Computed values

Hf₅Rh₄Zn (space group P4/mmm, no. 123) by HSE06 (remark: doubtful: it includes the strain energy of another functional's geometry) -> energy of formation -0.82 eV per atom
LaPbSbO₆ (space group P312, no. 149), (112̄0) face, 10.9 Å thick by r2SCAN+rVV10 -> ionization potential 7.13 eV
Fe6GaGe (space group P-6m2), neutral N interstitial, 24-atom cell, from the pure elements by MS2 (remark: doubtful: it includes the strain energy of another functional's geometry) -> defect formation energy 0.01 eV
Cu₂GeSe₃ (space group Cc, no. 9) by HSE12s -> volume 21.9 Å³ per atom [measured: volume = 21.48 Å³/atom (293 K, diffraction)]
Cs₃K₂AgSb₂ (space group R3̄m, no. 166), Ag-site Au, on 1 of 4 sublattice sites by HSE06 -> computed widest gap near the Fermi level 1.568 eV, computed gap between filled and empty levels 1.568 eV
Ga7AlP8 (space group Pm), neutral Ga vacancy (site 3 of 5), 32-atom cell by DD-r2SCANH -> computed widest gap near the Fermi level 1.285 eV, net spin moment of the cell 3 μB, largest spin moment on one atom 0.313 μB
NiBi (space group Cmcm), (100) surface, 3.7 Å film by r2SCAN+rVV10 -> work function 4.36 eV
ordered Cd₀.₇₅Zn₀.₂₅S₀.₂₅Se₀.₇₅ (space group P3m1, no. 156), Se-site As (site 2 of 3), on 1 of 12 sublattice sites by AM05 (remark: doubtful: the moment doesn't fit the electron count, so bands are partly filled on this k-mesh) -> computed widest gap near the Fermi level 0.216 eV, computed gap between filled and empty levels 0.000 eV
ordered W₀.₄Mo₀.₆S₁.₂Se₀.₈ (space group Cm, no. 8), ultrathin sheet, 2L by EV93 -> ionization potential 4.87 eV
Cs₂LiSb (space group Cmcm, no. 63), (010) face, 8.7 Å thick by HISS -> electron affinity 0.94 eV
Zr₃IrRh₂Zn₃ (space group P6̄2m, no. 189), (101̄0) face, 6.3 Å thick by PBEsol -> density of states within about 0.2 eV of the Fermi level 0.610 states/eV per atom
monoclinic ZrO₂ (space group P2₁/c, no. 14), Zr-site Na, on 1 of 8 sublattice sites by HSE06 -> substitution energy 12.49 eV
La₂STe₂ (space group Cmc2₁, no. 36), (010) face, 8.8 Å thick by PBEsol -> ionization potential 4.02 eV
Ag3Al5 (space group P2/m) by r2SCAN+SOC -> density of states within about 0.4 eV of the Fermi level 0.290 states/eV per atom
Tl₂Se₃ (space group C2/c, no. 15), (010) face, 9.4 Å thick by PBEsol -> electron affinity 4.06 eV
Nb₄W₅ (space group I4/mmm, no. 139), (100) face, 19.2 Å thick by r2SCAN -> surface energy 3.76 J/m²